crystal & symmetry & case & method & remark & result & lab value \\
\hline
ScPtPdIn & F-43m & - & HISS+SOC & - & density of states within about 0.2 eV of the Fermi energy 0.363 states/eV per atom; Fermi-surface average of v$_F$ 8.567 10⁵ m/s & - \\
CdGeTeO$_6$ & P312, No. 149 & - & mBEEF & - & computed direct gap E$_g$,dir 3.033 eV & - \\
HfTa$_2$Te$_6$ & C2/m, No. 12 & - & SOGGA & doubtful: it includes the strain energy of another functional's geometry & E$_{form}$ -0.46 eV per atom & - \\
suredaite (PbSnS$_3$) & - & Bi replacing Sn (BiSn), 1 in 8 & LDA & doubtful: it includes the strain energy of another functional's geometry & substitution energy E$_{sub}$ 1.25 eV & - \\
CoPt3Ni2 & C2/m & - & r²SCAN & doubtful: the cells may be in different spin or electronic states, so their differences needn't come from the stated change & density of states within about 0.4 eV of the Fermi energy 0.960 states/eV per atom; spin polarisation in the vicinity of the Fermi level -61.69 % & - \\
Mg$_7$Y$_3$Ru & P6$_3$/mmc, No. 194 & Ni replacing Ru (NiRu), 1 in 4 & HSE06 & - & substitution energy E$_{sub}$ 0.45 eV & - \\
NbNi$_4$(100) surface & Imma, No. 74 & 7.6 Å film & r2SCAN+rVV10 & - & density of states within about 0.2 eV of the Fermi energy 0.952 states/eV per atom & - \\
ordered MoS$_{0.5}$Se$_{1.5}$ & Pmc2$_1$, No. 26 & sheet, 1 layer & rVV10 & - & cleavage energy E$_{cl}$ 0.46 J/m^2 & - \\
Y$_6$In$_2$NO & Fm$\bar{3}$m, No. 225 & neutral vacancy on the In sublattice (VIn), 40-atom cell & HSE06 & - & density of states within about 0.4 eV of the Fermi energy 0.491 states/eV per atom & - \\
ordered Sc$_7$Hf$_{0.5}$Ti$_{0.5}$ & Amm2, No. 38 & - & BEEF-vdW & - & density of states within about 0.4 eV of the Fermi energy 1.646 states/eV per atom & - \\
MgAl2O4 & Cmcm & V substituting for Mg, 1 in 10 & Hartree-Fock & - & M$_{tot}$ per cell 3 μB; highest spin moment of any atom 2.518 μB & - \\
GeSb2Se2Te2 & R-3m & (10-11) surface, 10.6 Å film & MACE-MPA-0 (machine-learned potential) & - & E$_{surf}$ 0.08 J/m^2 & - \\
rock-salt strontium oxide & - & Ce replacing Sr (CeSr), 1 in 16 & PBEsol+SOC & doubtful: the moment doesn't fit the electron count, so bands are partly filled on this k-mesh & M$_{tot}$ per cell 1.724 μB; highest spin moment of any atom 0.887 μB; largest absolute orbital contribution to an atom's magnetic moment 0.535 μB & - \\
Sc$_5$Ir$_4$In(110) surface & P4/mmm, No. 123 & 8.8 Å film & vdW-DF-cx & doubtful: it includes the strain energy of another functional's geometry & E$_{surf}$ 2.09 J/m^2 & - \\
LuAgTe$_2$(101) surface & P$\bar{4}$2$_1$m, No. 113 & 7.7 Å film & HSE06 & - & computed bandgap 2.14 eV & - \\
HfNbS$_2$Te$_2$ & P2/m, No. 10 & - & rVV10 & - & cell volume per atom 25.3 A^3/atom & - \\
magnesium telluride (MgTe) & R$\bar{3}$m, No. 166 & neutral He at an interstitial site (He$_{i}$), 28-atom cell, Mg-rich & vdW-DF3-opt2 & doubtful: it includes the strain energy of another functional's geometry & E$_f$ 0.30 eV & - \\
RbSmSe$_2$ & R$\bar{3}$m, No. 166 & - & r²SCAN & - & cell volume per atom 32.6 A^3/atom & volume 31.26 Å³/atom (153 K, diffraction) \\
D019 MoCo$_3$ & - & Cd replacing Mo (CdMo), 1 in 6 & r²SCAN & - & substitution energy E$_{sub}$ 1.96 eV & - \\
Sr$_2$Cu$_2$ZnO$_2$Se$_2$(100) surface & I4/mmm, No. 139 & 6.0 Å film & r²SCAN & - & computed direct gap E$_g$,dir 0.463 eV & bulk Sr2Cu2ZnO2Se2 (I4/mmm): band gap 2.16 eV (powder, diffuse reflectance) \\
LaPd$_2$SbP & Cmme, No. 67 & - & r²SCAN & - & cell parameter a 6.386 angstrom; unit-cell parameter b 6.397 angstrom; unit-cell parameter c 10.05 angstrom & - \\
zinc-blende gallium nitride & F$\bar{4}$3m, No. 216 & Co replacing Ga (CoGa), 1 in 16 & PET-OMat-S (machine-learned potential) & - & substitution energy E$_{sub}$ 2.93 eV & - \\
V$_3$WRu$_2$ & - & (010) film, about 13 Å thick ({110} on the underlying cubic axes) & r²SCAN & - & E$_{vac}$ − E$_F$ 4.83 eV & - \\
hexagonal Ga2S3 & P61 & As substituting for S (site 1 of 3), 1 in 18 & r²SCAN & - & cell parameter a 6.490 angstrom; unit-cell parameter c 18.20 angstrom; average nearest-neighbor distance at the 3-coordinate dopant site 2.420 angstrom; relative variation of the volume per atom 0.596 % & - \\
Sr$_2$YS$_3$ & P$\bar{3}$m1, No. 164 & - & r²SCAN & - & density of states within about 0.2 eV of the Fermi energy 0.249 states/eV per atom & - \\
Cr$_3$Se$_4$ & P$\bar{1}$, No. 2 & vanadium replacing Cr (site 1 of 2), 1 in 12 & vdW-DF & doubtful: it includes the strain energy of another functional's geometry & substitution energy E$_{sub}$ -0.56 eV & - \\
zinc peroxide (ZnO$_2$) & Pa$\bar{3}$, No. 205 & - & GGA-PBEsol & - & Voigt–Reuss–Hill shear modulus 67.82 GPa; Young's modulus (Voigt–Reuss–Hill average) 178.1 GPa; elastic constant C$_{11}$ 249.2 GPa; elastic constant C$_{12}$ 113.6 GPa; elastic constant C$_{44}$ 67.84 GPa; ν (Hill average) 0.313 & - \\
Ti2WAl & P4/mmm & (110) surface, 9.1 Å film & HSE06 & - & computed bandgap 0.00 eV & - \\
WPt2 & Immm & - & r²SCAN & - & cell parameter a 2.771 angstrom; unit-cell parameter b 3.957 angstrom; unit-cell parameter c 8.298 angstrom & - \\
Sc$_3$MoN$_4$ & P2/c, No. 13 & neutral vacancy on the Sc sublattice (VSc) (site 2 of 3), 32-atom cell, from the pure elements & GGA-PBEsol & - & E$_f$ 5.57 eV & - \\
TiTaAl$_4$ & Cmcm, No. 63 & Sc replacing Ti (ScTi), 1 in 6 & TM & doubtful: it includes the strain energy of another functional's geometry & substitution energy E$_{sub}$ -0.01 eV & - \\
Fe2NiAs & I4/mmm & - & r²SCAN & - & cell parameter a 3.529 angstrom; unit-cell parameter c 7.814 angstrom; theoretical density 8.370 g cm⁻³; nearest-neighbor distance averaged over all atoms 2.496 angstrom; closest atom–atom distance 2.496 angstrom & - \\